{"formula": "C54 Ge2Ti", "case": "(001) biaxial strain, ε = +1%", "xc": "PBEsol", "remark": "without LO-TO splitting", "highest phonon wavenumber at q = 0 (without LO–TO splitting) [1/cm]": 317}
{"formula": "C2N4Ti3V3", "sg": "P3m1", "xc": "optPBE-vdW", "heat of formation [eV/atom]": -1.3}
{"formula": "FeIr5", "sg": "Cmmm", "xc": "v2-sregTM", "N(E) within ~0.4 eV of EF [states/eV per atom]": 1.014, "highest spin magnetic moment among all atomic sites [μ_B]": 2.801}
{"formula": "Cs2ZnGeCl6", "sg": "Fm-3m", "xc": "r2SCAN+SOC", "remark": "doubtful: the cell's symmetry or starting geometry may have kept it from a lower structure", "orientationally averaged effective hole mass (harmonic average) [m₀]": 0.664}
{"formula": "Mg2Zn2TeS3", "sg": "Cm", "xc": "r2SCAN", "heat of formation [eV/atom]": -1.1}
{"formula": "antiperovskite Co4N", "xc": "LAK", "volume [A^3/atom]": 11}
{"formula": "BrO6PtRb", "sg": "P312", "xc": "r2SCAN", "heat of formation [eV/atom]": -0.4}
{"formula": "Al3As2CuTe2", "sg": "P-4m2", "case": "at the lattice parameters of CuGa3As2Te2", "xc": "r2SCAN", "lowest Γ-point phonon frequency excluding acoustic modes (imaginary reported as negative) [1/cm]": 54.01}
{"formula": "Bi3Ir4P4Sb", "sg": "P1", "xc": "PET-OMat-S (machine-learned potential)", "volume [A^3/atom]": 20}
{"formula": "Cl4CuSr", "sg": "I4/mcm", "xc": "HSE06", "remark": "not the ground state", "bulk modulus [GPa]": 36}
{"formula": "GaIn3SSe3", "sg": "Cm", "case": "+1.5% strain along the [001] axis, no transverse cell relaxation", "xc": "SevenNet-0+D3(BJ) (machine-learned potential)", "remark": "without LO-TO splitting", "highest phonon wavenumber at q = 0 (without LO–TO splitting) [1/cm]": 262}
{"formula": "In4S3Se", "sg": "Cm", "case": "(100) biaxial strain, ε = +1%", "xc": "r2SCAN+D3(BJ)", "d_max from S to its first coordination shell [Å]": 2.542, "strain perpendicular to the (100) plane [%]": -0.760}
{"formula": "LiNaSe", "sg": "P4/nmm", "xc": "rMS-RPBEl", "electron effective mass [m₀]": 0.27}
{"formula": "V4Co4SiGe3", "sg": "P-43m", "xc": "LDA", "heat of formation [eV/atom]": -0.5}
{"formula": "Ti3Co2Cu3", "sg": "P-62m", "xc": "HSE06", "calculated electronic band gap [eV]": 0.0}
{"formula": "AgHg2InSe3S", "sg": "Cm", "xc": "PBEsol", "volume [A^3/atom]": 27}
{"formula": "GaInSSe", "sg": "R3m", "case": "(0001) biaxial strain, ε = -1%", "xc": "HSEsol", "calculated electronic band gap [eV]": 1.6}
{"formula": "C2HfSi", "sg": "Cm", "xc": "r2SCAN", "heat of formation [eV/atom]": -0.2}
{"formula": "YTiBr2Cl4", "sg": "P1", "xc": "r2SCAN+D3(BJ)", "frequency of the highest optical mode at Γ in the computed cell [1/cm]": 313.6, "highest spin magnetic moment among all atomic sites [μ_B]": 0.865, "YBrCl2–TiBrCl2 mixing energy (P1 endmembers as reference) [meV/atom]": 11.40}
{"formula": "B4CO4", "sg": "I-4", "xc": "HSE06", "calculated Eg^dir [eV]": 7.353}
{"formula": "BiCs2K2PZn", "sg": "R3m", "xc": "LDA", "heat of formation [eV/atom]": -0.4}
{"formula": "As2BaHf2", "sg": "I4/mmm", "xc": "PBEsol", "volume [A^3/atom]": 25}
{"formula": "LuNaSSe", "sg": "R-3m", "xc": "PBEsol", "remark": "without LO-TO splitting", "highest phonon wavenumber at q = 0 (without LO–TO splitting) [1/cm]": 277}
{"formula": "SSeZr", "sg": "P63mc", "xc": "PET-OMAD-S+D3(BJ) (machine-learned potential)", "energy relative to the P3m1 phase [meV/atom]": 9.82}
{"formula": "Al5As3InP3", "sg": "P3m1", "case": "ε_biax = -3% in the (0001) plane, all other strains zero", "xc": "r2SCAN", "lowest Γ-point phonon frequency excluding acoustic modes (imaginary reported as negative) [1/cm]": 36.98}
{"formula": "α-O7V2Zn2", "case": "(001) biaxial strain, ε = +2%", "xc": "HSE06", "calculated electronic band gap [eV]": 4.1}
{"formula": "InSc2Zr", "sg": "P4/mmm", "case": "ε_biax = +2% in the (001) plane, all other strains zero", "xc": "r2SCAN", "N(E) within ~0.2 eV of EF [states/eV per atom]": 0.895, "⟨vF⟩ [10⁵ m/s]": 3.246, "strain energy [meV/atom]": 9.132, "avg. in-plane stress (+ = tension) [GPa]": 3.018}
{"formula": "LiClF2", "sg": "C2/m", "xc": "PBEsol", "ρ_calc [g/cc]": 2.558, "average nearest-neighbor distance ⟨dNN⟩ [Å]": 1.941, "cell length a [Å]": 5.731, "lattice constant b [Å]": 3.315, "lattice parameter c [Å]": 5.579, "lattice parameter β (conventional cell) [degrees]": 100.1}
{"formula": "high-pressure clinoenstatite (MgSiO3)", "sg": "C2/c", "case": "at 2 GPa", "xc": "PBEsol", "remark": "without LO-TO splitting", "highest phonon wavenumber at q = 0 (without LO–TO splitting) [1/cm]": 1058, "measured": "MgSiO3 (R-3) at ambient pressure: highest zone-centre phonon 802 cm⁻¹ (powder, 293 K, Raman spectroscopy)"}
{"formula": "GaSnTi4", "sg": "C2/m", "xc": "r2SCAN", "heat of formation [eV/atom]": -0.4}
{"formula": "Al2Cu2YZr", "sg": "P-6m2", "xc": "PET-MAD-S 1.6 (machine-learned potential)", "G_Hill [GPa]": 53.25, "Young's modulus (Voigt–Reuss–Hill average) [GPa]": 132.5, "elastic modulus C11 [GPa]": 172.5, "elastic modulus C12 [GPa]": 57.12, "elastic modulus C13 [GPa]": 53.10, "elastic modulus C33 [GPa]": 118.4}
{"formula": "Mg2Si", "sg": "Fm-3m", "case": "(111) biaxial strain, ε = -1%", "xc": "r2SCAN0", "calculated Eg^dir [eV]": 3.603, "strain energy [meV/atom]": 2.122, "avg. in-plane stress (+ = tension) [GPa]": -1.544, "measured": "unstrained Mg2Si (fluorite, Fm-3m): smallest direct gap 2.1 eV (Γ15 to Γ1 transition, from optical spectra)"}